C24H20Si (P-421c): theory against experiment

Lattice constant c. Calculations give 6.647 Å with HSE06+D3. Experiment gives 7.064 Å (293 K, diffraction).

Volume. Calculations give 9.724 Å³/atom with HSE06+D3, 9.45 Å³/atom with r²SCAN+D3(BJ), 9.606 Å³/atom with r²SCAN+D3(BJ)-ATM and 9.515 Å³/atom with rVV10. Experiment gives 10.29 Å³/atom (293 K, diffraction).

Lattice constant a. Calculations give 11.47 Å with HSE06+D3. Measurements give 11.448 Å (293 K, diffraction).